{"formula": "NaLiSrSiO4", "sg": "I-4", "case": "-3% biaxial (001) strain at constant perpendicular cell length", "xc": "evGW0@r2SCAN", "calculated minimum direct band gap [eV]": 8.365}
{"formula": "Ba2AuIn3", "sg": "Cm", "case": "at 4 GPa", "xc": "PET-OMat-S (machine-learned potential)", "mean atomic volume [Å3/atom]": 29}
{"formula": "Zr2Se", "sg": "Cmcm", "xc": "PET-MAD-S 1.6 (machine-learned potential)", "frequency of the highest optical mode at Γ in the computed cell [cm^-1]": 228.7}
{"formula": "Ga4AlP4Sb", "sg": "Imm2", "case": "-3% biaxial strain in the (001) plane, other dimensions held", "xc": "DFT-PBEsol", "E_strain [meV per atom]": 22.79, "avg. in-plane stress (+ = tension) [GPa]": -6.002}
{"formula": "L12 Mn3Ge", "sg": "Pm-3m", "experiment": "ordered moment 0.87 μB (powder, for Mn, saturation magnetisation per Mn)", "xc": "DFT (LDA)", "electronic DOS in a window of about ±0.2 eV centered on the Fermi energy [states/eV per atom]": 1.469, "average Fermi velocity [10⁵ m/s]": 1.357, "degree of spin polarisation around EF [%]": -32.80, "largest atomic spin magnetic moment [μB]": 2.282}
{"formula": "MgYAu2", "sg": "Fm-3m", "xc": "DFT (r2SCAN)", "remark": "doubtful: two programs disagree under PBEsol", "electron-phonon coupling constant λ": 0.683}
{"formula": "SrPt2GaAl", "sg": "I-4m2", "xc": "DFT-PBEsol", "bulk elastic modulus [GPa]": 103}
{"formula": "VRu2Si", "sg": "P4/mmm", "xc": "DFT-PBEsol", "c13 [GPa]": 213.0, "c33 [GPa]": 404.5, "c44 [GPa]": 137.8, "free-carrier plasma energy averaged over all directions [eV]": 5.044, "free-carrier plasma energy in the ab plane [eV]": 5.863, "Drude ħω_p (c-axis component) [eV]": 2.756}
{"formula": "half-Heusler NbIrSn", "xc": "DFT-PBEsol", "remark": "doubtful", "reciprocal of the direction-averaged inverse hole effective mass [m_e]": 0.381}
{"formula": "NbWV4", "sg": "F-43m", "xc": "DFT-PBEsol", "electronic DOS in a window of about ±0.2 eV centered on the Fermi energy [states/eV per atom]": 0.516, "Voigt–Reuss–Hill shear modulus [GPa]": 83.43, "E_VRH [GPa]": 222.9, "c11 [GPa]": 334.4, "c12 [GPa]": 171.9, "c44 [GPa]": 84.92}
{"formula": "In7P6Sb", "sg": "R3m", "xc": "HISS", "calculated Eg [eV]": 0.4}
{"formula": "Cs2Te5", "sg": "C2/m", "xc": "DFT-PBEsol", "ΔHf [eV atom⁻¹]": -0.6}
{"formula": "MgCa4O5", "sg": "I4/m", "xc": "DFT-PBEsol", "ΔHf [eV atom⁻¹]": -2.9}
{"formula": "Ir2RhAl3", "sg": "Cmmm", "case": "-2% isotropic strain within the (001) plane", "xc": "SCAN+rVV10", "remark": "doubtful: the average over energy may be far from the value at the Fermi level itself, and can even change the other way", "electronic DOS in a window of about ±0.2 eV centered on the Fermi energy [states/eV per atom]": 0.254}
{"formula": "InSbS4", "sg": "P2/m", "case": "-1.5% uniaxial strain parallel to [010]", "xc": "HSE06+D3", "a [Å]": 6.055, "b lattice parameter [Å]": 3.593, "lattice parameter c [Å]": 6.389, "density [g/cm3]": 4.359, "mean nearest-neighbour distance [Å]": 2.513, "shortest In–X distance (X in the first shell) [Å]": 2.585}
{"formula": "rhombohedral BaTiO3", "case": "under an applied pressure of 5 GPa", "experiment": "BaTiO3 (R3m) at ambient pressure: volume 12.85 Å³/atom (diffraction)", "xc": "DFT (r2SCAN)", "mean atomic volume [Å3/atom]": 13}
{"formula": "CuInSiS4", "sg": "I-4", "case": "+1% biaxial (001) strain at constant perpendicular cell length", "xc": "hybrid DFT (HSE06)", "calculated Eg [eV]": 2.6}
{"formula": "LiAgCu", "sg": "P3m1", "xc": "DFT (r2SCAN)", "phonon resistivity ρph perpendicular to c at T = 300 K [μΩ-cm]": 5.668, "c-axis electron-phonon resistivity at 300 K [μΩ-cm]": 15.47, "electron-phonon coupling constant λ": 0.378, "electron MFP at 300 K [nm]": 12.64}
{"formula": "ordered Ga0.75Al0.25As0.75Sb0.25", "sg": "R3m", "xc": "GAM", "mean atomic volume [Å3/atom]": 26}
{"formula": "ordered GaP0.8Sb0.2", "sg": "R3m", "xc": "DFT (LDA)", "calculated Eg [eV]": 0.0}
{"formula": "CrB-type VB", "sg": "Cmcm", "xc": "PBEsol+DMFT", "highest long-lived on-site d-electron moment in the paramagnetic (PM) phase [μB]": 0.082, "highest instantaneous on-site magnetic moment of the d electrons [μB]": 1.764, "quasiparticle mass renormalisation": 1.179}
{"formula": "CdI2-type VTe2", "case": "-3% isotropic strain within the (0001) plane", "xc": "rVV10", "net spin moment [μ_B/atom]": 0.3}
{"formula": "Mg2NaAlTe4", "sg": "I-42m", "xc": "DFT (r2SCAN)", "calculated minimum direct band gap [eV]": 2.871}
{"formula": "La2YFe3Si6", "sg": "C2/m", "xc": "DFT-PBEsol", "bulk elastic modulus [GPa]": 129}